Relaxed structures from a DFT study of Nb on Ge's site in Ge (Fd-3m); neutral, Nb relaxed off the site, like an interstitial beside a vacancy

They can include metastable forms, forms that only their symmetry keeps from distorting, and reference structures, such as a clean host or a free molecule. Many lattices were held, and may come from another functional.

A supercell with the defect (63 Ge and 1 Nb atoms, net moment 1 μB), relaxed in r2SCAN:
64
Lattice="0 0 11.3609 0 -11.3609 0 11.3609 0 0" pbc="T T T"
Ge 3.397 -7.964 0.637
Ge 9.238 -2.123 0.631
Ge 6.394 -10.644 0.682
Ge 9.266 -7.838 0.728
Ge 0.718 -4.967 0.683
Ge 6.352 -5.008 0.718
Ge 3.521 -2.094 0.729
Ge 10.775 -9.33 2.001
Ge 2.029 -0.584 2.001
Nb 10.745 -0.615 1.991
Ge 4.925 -9.255 2.09
Ge 2.106 -6.437 2.09
Ge 7.819 -6.405 2.12
Ge 10.638 -3.607 2.148
Ge 4.955 -3.541 2.12
Ge 7.753 -0.723 2.147
Ge 3.525 -10.683 3.524
Ge 0.677 -7.835 3.523
Ge 6.348 -7.813 3.498
Ge 3.548 -5.012 3.498
Ge 9.159 -10.595 3.594
Ge 9.205 -4.984 3.573
Ge 0.765 -2.2 3.595
Ge 6.376 -2.155 3.572
Ge 2.135 -9.225 4.938
Ge 7.745 -9.163 5.013
Ge 4.965 -6.396 4.963
Ge 10.659 -6.377 4.969
Ge 2.198 -3.615 5.013
Ge 7.806 -3.553 4.992
Ge 4.984 -0.701 4.969
Ge 10.643 -0.717 5.012
Ge 6.41 -10.662 6.432
Ge 0.73 -10.631 6.381
Ge 3.547 -7.815 6.379
Ge 9.232 -7.774 6.382
Ge 0.7 -4.952 6.432
Ge 6.384 -4.978 6.395
Ge 3.588 -2.13 6.382
Ge 9.223 -2.137 6.421
Ge 4.973 -9.217 7.816
Ge 10.644 -9.194 7.776
Ge 2.146 -6.387 7.816
Ge 7.808 -6.376 7.826
Ge 4.987 -3.553 7.826
Ge 2.167 -0.718 7.775
Ge 10.685 -3.473 7.878
Ge 7.888 -0.675 7.878
Ge 3.528 -10.624 9.213
Ge 0.738 -7.832 9.212
Ge 6.395 -7.811 9.244
Ge 3.551 -4.965 9.244
Ge 9.264 -4.964 9.231
Ge 6.399 -2.098 9.232
Ge 9.374 -10.624 9.304
Ge 0.736 -1.988 9.304
Ge 1.848 -9.512 10.648
Ge 7.846 -9.227 10.641
Ge 10.667 -6.413 10.638
Ge 7.775 -3.587 10.621
Ge 2.134 -3.515 10.641
Ge 4.948 -0.696 10.637
Ge 4.899 -6.461 10.662
Ge 11.218 -0.143 10.797

A supercell with the defect (215 Ge and 1 Nb atoms, net moment 1 μB), relaxed in r2SCAN:
216
Lattice="0 0 17.0413 0 -17.0413 0 17.0413 0 0" pbc="T T T"
Ge 3.368 -13.671 0.647
Ge 6.374 -16.338 0.697
Ge 12.093 -16.313 0.692
Ge 9.228 -13.494 0.702
Ge 14.954 -13.524 0.726
Ge 0.704 -10.673 0.696
Ge 6.33 -10.71 0.695
Ge 12.083 -10.663 0.71
Ge 3.547 -7.815 0.698
Ge 9.214 -7.833 0.709
Ge 14.915 -7.815 0.705
Ge 6.391 -4.966 0.704
Ge 12.066 -4.975 0.73
Ge 0.717 -4.937 0.704
Ge 3.534 -2.097 0.727
Ge 9.23 -2.125 0.704
Ge 14.897 -2.12 0.651
Ge 16.456 -15.015 2.002
Nb 16.492 -0.667 1.952
Ge 2.033 -0.622 2.028
Ge 4.911 -14.942 2.101
Ge 10.655 -14.911 2.119
Ge 2.102 -12.124 2.107
Ge 7.785 -12.089 2.12
Ge 13.519 -12.084 2.121
Ge 4.955 -9.247 2.119
Ge 10.644 -9.248 2.125
Ge 16.334 -9.24 2.12
Ge 2.122 -6.39 2.115
Ge 7.805 -6.393 2.125
Ge 13.481 -6.411 2.133
Ge 4.978 -3.527 2.119
Ge 10.641 -3.544 2.133
Ge 7.805 -0.704 2.121
Ge 16.297 -3.599 2.182
Ge 13.441 -0.719 2.155
Ge 3.514 -16.374 3.534
Ge 9.228 -16.328 3.537
Ge 0.67 -13.532 3.525
Ge 6.348 -13.512 3.519
Ge 12.071 -13.484 3.535
Ge 3.534 -10.686 3.518
Ge 9.214 -10.666 3.538
Ge 14.914 -10.654 3.548
Ge 0.71 -7.817 3.537
Ge 6.389 -7.829 3.535
Ge 3.58 -4.991 3.513
Ge 14.869 -16.24 3.56
Ge 12.057 -7.827 3.552
Ge 9.228 -4.978 3.551
Ge 14.876 -5.004 3.586
Ge 6.4 -2.13 3.551
Ge 12.047 -2.138 3.582
Ge 0.733 -2.219 3.665
Ge 2.128 -14.908 4.949
Ge 7.79 -14.912 4.947
Ge 2.126 -9.25 4.948
Ge 13.442 -14.882 5.027
Ge 4.959 -12.078 4.957
Ge 10.642 -12.073 4.963
Ge 16.33 -12.082 4.96
Ge 7.806 -9.238 4.965
Ge 13.489 -9.236 4.97
Ge 4.977 -6.405 4.963
Ge 10.645 -6.396 4.974
Ge 16.33 -6.411 4.976
Ge 2.214 -3.619 5.024
Ge 7.812 -3.553 4.973
Ge 13.467 -3.561 4.989
Ge 4.972 -0.712 4.964
Ge 10.629 -0.704 4.981
Ge 16.311 -0.71 5.015
Ge 0.718 -16.314 6.389
Ge 6.393 -16.33 6.388
Ge 12.042 -16.34 6.414
Ge 3.544 -13.495 6.379
Ge 9.213 -13.494 6.372
Ge 14.914 -13.476 6.404
Ge 0.705 -10.655 6.382
Ge 6.383 -10.658 6.378
Ge 12.063 -10.654 6.386
Ge 3.545 -7.826 6.37
Ge 9.225 -7.818 6.389
Ge 14.905 -7.817 6.397
Ge 0.697 -4.985 6.4
Ge 6.392 -4.979 6.385
Ge 12.057 -4.98 6.409
Ge 3.575 -2.116 6.412
Ge 9.227 -2.134 6.399
Ge 14.877 -2.138 6.405
Ge 4.971 -14.904 7.802
Ge 10.625 -14.903 7.814
Ge 16.329 -14.904 7.816
Ge 2.131 -12.066 7.802
Ge 7.807 -12.068 7.803
Ge 13.48 -12.063 7.818
Ge 4.969 -9.231 7.802
Ge 10.649 -9.23 7.812
Ge 16.334 -9.224 7.813
Ge 2.138 -6.403 7.807
Ge 7.811 -6.392 7.814
Ge 13.493 -6.388 7.822
Ge 4.984 -3.561 7.823
Ge 10.648 -3.545 7.827
Ge 16.332 -3.54 7.813
Ge 2.126 -0.705 7.813
Ge 7.82 -0.705 7.818
Ge 13.478 -0.702 7.829
Ge 3.558 -16.325 9.222
Ge 14.913 -16.326 9.234
Ge 0.716 -13.481 9.225
Ge 6.395 -13.489 9.225
Ge 12.054 -13.488 9.226
Ge 9.228 -10.65 9.227
Ge 3.55 -10.646 9.224
Ge 14.908 -10.637 9.224
Ge 0.707 -7.797 9.241
Ge 6.389 -7.813 9.228
Ge 12.071 -7.81 9.234
Ge 3.552 -4.983 9.228
Ge 9.23 -4.97 9.238
Ge 14.915 -4.962 9.239
Ge 0.713 -2.126 9.233
Ge 6.408 -2.129 9.229
Ge 9.242 -16.33 9.252
Ge 12.073 -2.129 9.252
Ge 2.136 -14.902 10.64
Ge 13.479 -14.903 10.642
Ge 4.975 -12.063 10.643
Ge 16.33 -12.051 10.634
Ge 2.134 -9.22 10.649
Ge 2.135 -3.555 10.642
Ge 4.986 -0.706 10.633
Ge 7.813 -14.905 10.654
Ge 10.644 -12.063 10.657
Ge 7.811 -9.228 10.651
Ge 13.493 -9.222 10.656
Ge 4.974 -6.394 10.658
Ge 10.655 -6.385 10.657
Ge 16.341 -6.358 10.676
Ge 7.818 -3.547 10.663
Ge 13.504 -3.537 10.67
Ge 10.677 -0.699 10.688
Ge 16.342 -0.694 10.654
Ge 14.896 -13.465 12.029
Ge 3.576 -2.14 12.029
Ge 0.726 -16.316 12.066
Ge 6.395 -16.33 12.062
Ge 12.119 -16.324 12.119
Ge 3.559 -13.484 12.058
Ge 9.232 -13.489 12.079
Ge 0.711 -10.641 12.06
Ge 6.393 -10.648 12.071
Ge 12.07 -10.644 12.073
Ge 3.55 -7.809 12.08
Ge 9.234 -7.807 12.072
Ge 14.92 -7.802 12.072
Ge 6.394 -4.97 12.077
Ge 12.082 -4.964 12.076
Ge 0.715 -4.925 12.112
Ge 9.24 -2.123 12.083
Ge 14.931 -2.11 12.086
Ge 16.32 -14.857 13.435
Ge 2.182 -0.718 13.435
Ge 4.98 -14.904 13.476
Ge 10.659 -14.904 13.501
Ge 2.137 -12.058 13.472
Ge 7.809 -12.065 13.5
Ge 13.489 -12.066 13.486
Ge 4.973 -9.23 13.499
Ge 10.653 -9.22 13.495
Ge 16.334 -9.225 13.493
Ge 2.133 -6.377 13.501
Ge 7.818 -6.386 13.496
Ge 13.506 -6.378 13.495
Ge 4.968 -3.548 13.488
Ge 10.671 -3.537 13.5
Ge 7.807 -0.705 13.495
Ge 16.368 -3.452 13.555
Ge 13.592 -0.672 13.563
Ge 3.544 -16.313 14.867
Ge 9.233 -16.328 14.911
Ge 0.725 -13.495 14.864
Ge 6.381 -13.493 14.91
Ge 12.087 -13.494 14.917
Ge 3.55 -10.662 14.908
Ge 14.919 -10.658 14.906
Ge 9.236 -10.649 14.915
Ge 0.717 -7.808 14.913
Ge 6.392 -7.806 14.914
Ge 12.084 -7.804 14.914
Ge 3.542 -4.953 14.922
Ge 9.242 -4.961 14.913
Ge 14.955 -4.957 14.9
Ge 6.382 -2.125 14.909
Ge 12.097 -2.094 14.911
Ge 15.086 -16.294 14.986
Ge 0.743 -1.964 14.977
Ge 1.85 -15.184 16.256
Ge 7.802 -14.913 16.33
Ge 13.539 -14.905 16.316
Ge 4.871 -12.169 16.337
Ge 10.657 -12.073 16.331
Ge 16.337 -12.095 16.309
Ge 7.777 -9.262 16.331
Ge 2.126 -9.242 16.329
Ge 13.496 -9.237 16.328
Ge 4.965 -6.382 16.329
Ge 10.644 -6.398 16.331
Ge 16.342 -6.384 16.342
Ge 13.48 -3.58 16.299
Ge 2.128 -3.497 16.323
Ge 7.809 -3.543 16.326
Ge 4.948 -0.696 16.31
Ge 10.657 -0.699 16.338
Ge 16.961 -0.092 16.472

A supercell with the defect (63 Ge and 1 Nb atoms, net moment 1 μB), relaxed in HSE06 with r2SCAN's correction to the forces for the k-mesh:
64
Lattice="0 0 11.3504 0 -11.3504 0 11.3504 0 0" pbc="T T T"
Ge 3.382 -7.969 0.635
Ge 9.236 -2.119 0.624
Ge 6.393 -10.635 0.679
Ge 9.26 -7.834 0.726
Ge 0.713 -4.958 0.681
Ge 6.343 -5.01 0.715
Ge 3.52 -2.093 0.723
Ge 10.763 -9.33 2.001
Ge 2.022 -0.584 1.996
Nb 10.745 -0.628 1.979
Ge 4.916 -9.25 2.086
Ge 2.097 -6.43 2.085
Ge 7.811 -6.401 2.118
Ge 4.951 -3.534 2.116
Ge 7.757 -0.717 2.146
Ge 10.623 -3.597 2.151
Ge 3.522 -10.675 3.519
Ge 0.675 -7.83 3.518
Ge 6.341 -7.808 3.491
Ge 3.546 -5.011 3.487
Ge 9.152 -10.569 3.585
Ge 9.195 -4.979 3.569
Ge 0.765 -2.204 3.594
Ge 6.378 -2.151 3.565
Ge 2.133 -9.214 4.932
Ge 7.73 -9.152 5.011
Ge 4.96 -6.388 4.955
Ge 10.647 -6.367 4.963
Ge 2.198 -3.616 5.006
Ge 7.799 -3.548 4.989
Ge 4.983 -0.7 4.962
Ge 10.632 -0.711 4.993
Ge 6.406 -10.655 6.429
Ge 0.729 -10.622 6.367
Ge 3.545 -7.807 6.369
Ge 9.221 -7.765 6.372
Ge 6.378 -4.974 6.386
Ge 0.698 -4.945 6.426
Ge 3.59 -2.132 6.37
Ge 9.218 -2.131 6.408
Ge 4.97 -9.204 7.806
Ge 10.632 -9.183 7.762
Ge 2.144 -6.377 7.805
Ge 7.801 -6.366 7.818
Ge 4.983 -3.548 7.819
Ge 2.165 -0.72 7.757
Ge 10.677 -3.458 7.872
Ge 7.891 -0.672 7.876
Ge 3.533 -10.624 9.19
Ge 0.731 -7.82 9.193
Ge 6.391 -7.803 9.233
Ge 3.547 -4.961 9.234
Ge 9.257 -4.956 9.22
Ge 6.398 -2.098 9.221
Ge 9.38 -10.61 9.302
Ge 0.739 -1.972 9.298
Ge 1.846 -9.506 10.607
Ge 7.84 -9.217 10.629
Ge 10.655 -6.404 10.629
Ge 7.767 -3.585 10.614
Ge 2.128 -3.508 10.629
Ge 4.946 -0.695 10.627
Ge 4.886 -6.461 10.651
Ge 11.247 -0.102 10.798

A supercell with the defect (63 Ge and 1 Nb atoms, net moment 1 μB), relaxed in PBEsol with r2SCAN's correction to the forces for the k-mesh:
64
Lattice="0 0 11.4023 0 -11.4023 0 11.4023 0 0" pbc="T T T"
Ge 9.247 -2.167 0.59
Ge 6.419 -10.665 0.701
Ge 3.529 -7.86 0.656
Ge 9.384 -7.92 0.729
Ge 0.741 -4.996 0.683
Ge 6.416 -5.008 0.718
Ge 3.52 -2.085 0.74
Ge 11.172 -9.471 1.652
Ge 1.994 -0.456 1.873
Ge 4.98 -9.231 2.118
Ge 2.162 -6.414 2.132
Ge 7.907 -6.441 2.101
Ge 10.692 -3.608 2.125
Ge 4.981 -3.541 2.127
Ge 7.806 -0.72 2.141
Nb 10.702 -0.623 2.095
Ge 0.715 -7.924 3.44
Ge 3.52 -10.691 3.477
Ge 6.421 -7.807 3.524
Ge 3.581 -4.985 3.546
Ge 0.823 -2.157 3.539
Ge 9.268 -10.579 3.588
Ge 9.27 -5 3.571
Ge 6.41 -2.153 3.574
Ge 10.736 -6.457 4.926
Ge 4.967 -0.685 4.945
Ge 2.144 -9.256 4.952
Ge 7.801 -9.18 5.046
Ge 4.989 -6.414 4.998
Ge 7.84 -3.575 4.994
Ge 10.688 -0.737 5.025
Ge 2.197 -3.598 5.054
Ge 0.73 -10.675 6.402
Ge 6.383 -10.687 6.431
Ge 3.561 -7.852 6.409
Ge 9.324 -7.817 6.434
Ge 0.706 -5.025 6.422
Ge 6.411 -4.988 6.418
Ge 9.257 -2.157 6.428
Ge 3.566 -2.075 6.433
Ge 7.831 -6.417 7.84
Ge 4.98 -3.553 7.831
Ge 7.859 -0.69 7.844
Ge 4.93 -9.268 7.898
Ge 10.715 -9.27 7.871
Ge 2.142 -6.453 7.869
Ge 10.712 -3.544 7.855
Ge 2.135 -0.669 7.888
Ge 9.283 -4.99 9.245
Ge 6.373 -2.075 9.247
Ge 9.311 -10.714 9.31
Ge 0.758 -7.896 9.34
Ge 6.42 -7.85 9.268
Ge 3.563 -4.982 9.256
Ge 0.701 -2.084 9.313
Ge 3.422 -10.581 9.41
Ge 7.768 -3.597 10.609
Ge 7.875 -9.251 10.693
Ge 4.98 -6.421 10.678
Ge 10.69 -6.418 10.675
Ge 2.151 -3.539 10.681
Ge 4.942 -0.67 10.697
Ge 10.911 -0.492 10.836
Ge 1.824 -9.4 11.065
